First-principles data

* Zn2SiSeS3 in P1: PET-OMAD-S (machine-learned potential) K0 48 GPa
* Ag₂HgGeS₂Te₂ in C2, [010] axis strained uniaxially by -1.5%: mTASK calculated bandgap energy 0.70 eV
* WVSe₂Te₂ in P3m1: LAK (remark: doubtful: it includes the strain energy of another functional's geometry) heat of formation -0.34 eV per atom
* LiCo2Si in Fm-3m: HISS average volume per atom 9.6 A^3/atom
* scandium(III) sulfide (Sc₂S₃) in P2₁/m: PET-OMat-S (machine-learned potential) average volume per atom 22.1 A^3/atom
* Y₂PtAu in Fm-3m: hybrid DFT (HSE06) (remark: doubtful: it includes the strain energy of another functional's geometry) heat of formation -1.12 eV per atom
* As₄Se₄I₃Br in Cm: rVV10 electron effective mass 0.19 m_e
* yttrium niobate (YNbO₄) in Cmmm: DFT (PBEsol) heat of formation -3.08 eV per atom
* P₃O₄Br in P4/mmm: M06 calculated bandgap energy 1.07 eV
* NbMoCN in R3m: DFT (PBEsol) density of electronic states g(E) within roughly 0.2 eV on either side of the Fermi level 0.392 states/eV per atom, mean Fermi velocity ⟨vF⟩ 5.183 10⁵ m/s, Voigt–Reuss–Hill shear modulus 86.62 GPa, isotropic Young's modulus in the Voigt–Reuss–Hill (VRH) scheme 237.2 GPa, C11 501.1 GPa, C12 256.8 GPa
* CrWCl₆ in R-3: HISS (remark: not the ground state) largest local magnetic moment (spin contribution) 2.759 μ_B
* Ga₂Se₂Te in R-3m: LDA (VWN) density of electronic states g(E) within roughly 0.2 eV on either side of the Fermi level 0.296 states/eV per atom
* Ga₂Al₂In₃P₇ in Imm2: DFT (LDA) (remark: doubtful: it includes the strain energy of another functional's geometry) heat of formation -0.38 eV per atom
* MgZn₅S₂Te₄ in Cm: DFT (r2SCAN) heat of formation -0.77 eV per atom
* Ru₂Ni in C2/c: DFT (LDA) density of electronic states g(E) within roughly 0.2 eV on either side of the Fermi level 1.044 states/eV per atom
* Mg₄CdZnO₆ in P-3m1: DFT (PBEsol) average volume per atom 10.0 A^3/atom
* PtS in P42/mmc, -1.5% uniaxial strain along [100]: GFN1-xTB (tight binding) strain energy per atom 0.807 meV per atom, longitudinal stress in uniaxial tension (+) or compression (−) -0.876 GPa
* Cs2Rb2BeP2 in R-3m: hybrid DFT (HSE06) C33 33.83 GPa, C44 3.55 GPa, Poisson's ratio (Voigt–Reuss–Hill average) 0.327, longitudinal sound velocity vl (polycrystalline) 2.746 km/s, transverse elastic wave velocity in the polycrystal 1.393 km/s, ΘD (elastic) 137.3 K
* Ta₂W₃V₄ in P-3m1: MACE-MPA-0 (machine-learned potential) C44 86.82 GPa, Poisson's ratio (Voigt–Reuss–Hill average) 0.387, longitudinal sound velocity vl (polycrystalline) 5.093 km/s, transverse elastic wave velocity in the polycrystal 2.185 km/s, ΘD (elastic) 295.5 K
* Mo₂Ru in P4/mmm: PBEsol+DMFT highest long-lived on-site d-electron moment in the paramagnetic (PM) phase 0.224 μ_B, max. instantaneous d moment 1.783 μ_B, QP mass enhancement 1.224
* Au₃Sn₆BiSb₂ in C2/m, [001] axis strained uniaxially by +0.75%: DFT (r2SCAN) lowest zone-center optical phonon frequency (negative if imaginary) 40.73 cm^-1
* Ba₂CoAgC in P4/mmm: HISS calculated bandgap energy 0.00 eV
* TaW₅Mo₂ in I4/mmm: SCAN+rVV10 calculated bandgap energy 0.00 eV
* La₆Sb₃Se₂S in C2/m, [010] axis strained uniaxially by +1.5%: DFT (PBEsol) density of electronic states g(E) within roughly 0.4 eV on either side of the Fermi level 0.468 states/eV per atom, strain energy per atom 3.285 meV per atom, longitudinal stress in uniaxial tension (+) or compression (−) 2.237 GPa
* LiAlSe2 in P-3m1, on the lattice of LiAlS2: r2SCAN+SOC calculated minimum direct energy gap 3.344 eV [measured: unstrained LiAlSe2 (Pna21): band gap 3.6 eV (powder, optical band gap)]
* NbRuSi in P-6m2, +1% biaxial strain in the (10-10) plane: rev-vdW-DF2 average volume per atom 15.2 A^3/atom
* TaMo₄ in I4/m: DFT (r2SCAN) lowest zone-center optical phonon frequency (negative if imaginary) 153.5 cm^-1
* 1T-tin diselenide in P-3m1, sheared by +4.5% between the [11-20] and [1-100] axes: rVV10 (remark: without LO-TO splitting) ω_max(Γ) 222 cm^-1
* ZnSiN2 in R-3m, -0.5% uniaxial strain along [11-20]: HSE06+BSE RI at 589 nm (incl. excitons) 2.520 [measured: ZnSiN2 (Pna21): refractive index 2.205 (film, at 676.4 nm, along c, TE max guided mode, assumed to be n_z)]
* Hf3VP4 in P3m1: WC total magnetic moment per atom 0.05 μB/atom
* CuTiGe in I4/mmm: PBEsol+SOC (remark: doubtful: it includes the strain energy of another functional's geometry) heat of formation -0.51 eV per atom
* ZnHg3SSe2Te in Pmm2: DFT (PBEsol) heat of formation -0.28 eV per atom